rVV10 gives monoclinic GaSCl (P2<sub>1</sub>/m) (remark: without LO-TO splitting) a highest zone-center phonon of 412 cm-1.
DFT (PBEsol) predicts that orthorhombic TiSi<sub>3</sub>C<sub>4</sub> (Pmm2) (under biaxial strain of -0.5% in the (001) plane) (remark: without LO-TO splitting) has a highest zone-center phonon of 827 cm-1.
DFT (PBEsol) gives La4N2S3 (C2/c) (+3% uniaxial strain along [010], other dimensions held) (remark: without LO-TO splitting) a highest zone-center phonon of 521 cm-1.
HSE06 hybrid DFT gives trigonal ordered Cs<sub>0.5</sub>Na<sub>0.5</sub>CdSb (P-3m1) (remark: without LO-TO splitting) a highest zone-center phonon of 167 cm-1.
DFT (PBEsol) gives rhombohedral NiSnSb (R-3m) (remark: without LO-TO splitting) a highest zone-center phonon of 166 cm-1.
DFT (PBEsol) predicts that β-Al2TiO5 (Cmcm) (+1.2% uniaxial strain along [010]) (remark: without LO-TO splitting) has a highest zone-center phonon of 859 cm-1.
DFT-LDA predicts that tetragonal TlAlPAs (P-4m2) (remark: without LO-TO splitting) has a highest zone-center phonon of 402 cm-1.
optB86b-vdW predicts that trigonal As<sub>2</sub>Se<sub>3</sub> (P-3m1) (under biaxial strain of +0.8% in the (0001) plane) (remark: without LO-TO splitting) has a highest zone-center phonon of 245 cm-1.
DFT (PBEsol) gives trigonal HfSn<sub>2</sub>C<sub>3</sub> (P3m1) (remark: without LO-TO splitting) a highest zone-center phonon of 663 cm-1.
DFT-LDA gives cubic ScAgZnAl (F-43m) (remark: without LO-TO splitting) a highest zone-center phonon of 249 cm-1.
r2SCAN meta-GGA predicts that Ge3Si7 (I-4m2) (remark: without LO-TO splitting) has a highest zone-center phonon of 503 cm-1. Experiment gives Ge3Si7 (alloy, Fd-3m) a highest zone-centre phonon of 499 cm⁻¹ (film, Raman).
rVV10 gives trigonal SnAs<sub>4</sub>Se<sub>7</sub> (P-3m1) (at the lattice parameters of SnSb<sub>4</sub>Se<sub>7</sub>) (remark: without LO-TO splitting) a highest zone-center phonon of 190 cm-1.